Computed values

We ran DFT-HSE06 on Ga2In2NAs3 (Cm, no. 8) and found that its volume is 21.9 Å³/atom. When Ta4W4CuRu (Cmmm) is calculated with r2SCAN+D3(BJ)-ATM, the volume is 16.1 Å³/atom. We ran DFT-PBEsol on Cs3SeO4H (P-43m, no. 215) and found that its volume is 24.7 Å³/atom. We ran BEEF-vdW on Ta2Mo3IrAl2 (P4mm) and found that its volume is 16.1 Å³/atom. When Mg3ZnO4 (P-6m2) (+3% uniaxial strain along [11-20]) is calculated with DFT-PBEsol, the volume is 11.2 Å³/atom. We ran WC on cubic perovskite MoBaO3 (Pm-3m, no. 221) (under uniaxial strain of +0.5% in the [001] direction) and found that its volume is 13.0 Å³/atom. We ran DFT-r2SCAN on Sc2S2Se (Immm) and found that its volume is 22.9 Å³/atom. We ran SOGGA on Zn2ZrHf (Fm-3m, no. 225) and found that its volume is 17.4 Å³/atom. When AlGaNP (R3m, no. 160) is calculated with DFT-HSE06, the volume is 15.3 Å³/atom. In the lab, unstrained NbN (P63/mmc) shows a volume of 10.55 Å³/atom (diffraction). When delta′-niobium nitride (under uniaxial strain of -0.75% in the [1-100] direction) is calculated with HISS, the volume is 10.3 Å³/atom. We ran Stillinger-Weber (force field) on ZnCdS2 (P-4m2, no. 115) (under uniaxial strain of -0.8% in the [001] direction) and found that its volume is 22.1 Å³/atom. When Al4Ca2Se3S5 (P1, no. 1) is calculated with DFT (LDA), the volume is 21.8 Å³/atom.